How well do first-principles methods describe chalcopyrite ZnGeAs2 (I-42d)?

Transverse speed of sound: measured: 2.73 km/s | calculated: PET-OMat-S (machine-learned potential) 2.728 km/s; PBEsol 2.739 km/s; r2SCAN+rVV10 2.87 km/s; LDA 2.79 km/s; OFR2 2.8 km/s; PET-MAD-S 1.6 (machine-learned potential) 2.716 km/s; RPBE 2.69 km/s; PBE+D3 2.713 km/s; r2SCAN 2.88 km/s; r2SCAN+D4 2.88 km/s; SOGGA11 2.42 km/s; revPBE 2.69 km/s; vdW-DF-cx 2.71 km/s; PBE 2.7 km/s
Melting point: measured: 875 °C, or 1148 K (or peritectic or liquidus temperature); 1150 K (approximate) | calculated: PBEsol 861.6 K
Hole mobility at 300 K: measured: 55 cm²/(V s) (295 K) | calculated: PBEsol on HSE06 bands + spin-orbit coupling 781.8 cm²/(V s)
Density: measured: 5.26 g/cm³ (298 K, pycnometry) | calculated: PBEsol 5.327 g/cm³; HSE06+D3 5.47 g/cm³; HSEsol 5.41 g/cm³; rev-vdW-DF2 5.19 g/cm³; r2SCAN+D4 5.37 g/cm³; HSE06 5.25 g/cm³; PBE 5.088 g/cm³; r2SCANh 5.33 g/cm³; r2SCAN 5.3 g/cm³; r2SCAN+rVV10 5.37 g/cm³; LDA 5.506 g/cm³
Lattice thermal conductivity at 300 K: measured: 11.3 W/(m K) (thermal conductivity, 298 K); 0.114 W/(cm K), or 11.4 W/(m K) (thermal conductivity, chalcopyrite); 0.11 W/(cm K), or 11 W/(m K) (thermal conductivity, 300 K) | calculated: Boltzmann equation in r2SCAN+rVV10 20.6 W/(m K); PET-OMat-S (machine-learned potential) 14.4 W/(m K); Boltzmann equation in the hybrid HSE06, by the Boltzmann equation in HSE06 19.3 W/(m K); Boltzmann equation in PET-MAD, on a structure that the potential relaxed and DFT didn't, by the Boltzmann equation in a learned potential 21.49 W/(m K); Boltzmann equation in the hybrid HSE06 19.4 W/(m K); PET-MAD-S 1.6 (machine-learned potential) 21.38 W/(m K); PET-OMAD-S (machine-learned potential) 16.34 W/(m K); Boltzmann equation in r2SCAN 19.6 W/(m K); r2SCAN 19.76 W/(m K); PBEsol 17.43 W/(m K)
Pressure slope of the gap: measured: 97 meV/GPa (direct gap) | calculated: r2SCAN 92.6 meV/GPa